First-principles data

| Crystal | Symmetry | System | measured | Theory | Remark | Result |
|---|---|---|---|---|---|---|
| Ca3Ga2N4 | C2/c | on the lattice of Ca3Al2N4 | - | DFT (PBEsol) | - | computed bandgap 2.1 eV |
| TiSi2O6 | C2 | - | - | PET-OMAD-S (machine-learned potential) | - | volume 15 A^3/atom |
| Sc2MnS4Cl2 | I4/mmm | +1.5% shear strain between [110] and [001] | - | MACE-MPA-0 (machine-learned potential) | - | total energy per atom referenced to zero strain -1.930 meV per atom; shear component of the stress tensor 0.224 GPa |
| cubic SrF2 | Fm-3m | +0.5% biaxial strain in the (110) plane | unstrained SrF2 (Fm-3m): static permittivity = 6.48 | r2SCAN meta-GGA | - | static ε_r 7 |
| Lu2ScAlO6 | I4/m | at 4 GPa | - | DFT (PBE) | - | m_e* 0.89 m₀ |
| CaZrPd4Bi2 | R-3m | at 8 GPa | - | DFT-LDA | - | average DOS within approximately ±0.2 eV of the Fermi level 0.270 states/eV per atom |
| ZrSnO4 | C2 | on the lattice of GeSnO4 | - | mBJ | - | m_e* 1.01 m₀ |
| anatase TiO2 | I41/amd | -1% biaxial strain in the (110) plane | unstrained TiO2 (anatase, I41/amd): electron mass = 1 m_e (smallest effective mass, slightly oxygen-deficient) | GFN1-xTB (tight binding) | doubtful | m_e* 1.03 m₀ |
| Ta2Nb4S15 | Cm | - | - | HSE06@PBE | - | computed direct gap E_g,dir 1.415 eV |
| RbZn4As3 | P4/mmm | -1.6% uniaxial strain along [110] | unstrained RbZn4As3 (P4/mmm): volume = 22.52 Å³/atom (200 K, diffraction) | PBEsol+D3(BJ) | - | volume 20 A^3/atom |
| Ba3GeTe4 | Pm-3m | - | - | MACE-MPA-0 (machine-learned potential) | - | lowest zone-center optical phonon frequency (negative if imaginary) -145.0 cm⁻¹ |
| willemite-II Si3N4 | - | at 2 GPa | Si3N4 (P63/m) at ambient pressure: density = 3.2 g/cm³ (ceramic, hot-pressed, >95% Si3N4) | DFT (PBEsol) | - | a-axis length 6.441 Å; volumetric mass density 3.487 g/cm^3; mean NN distance 1.744 Å; shortest N–neighbor distance in the first coordination shell 1.744 Å; first-shell N bond distance (max.) 1.744 Å; ΔV/V -0.758 % |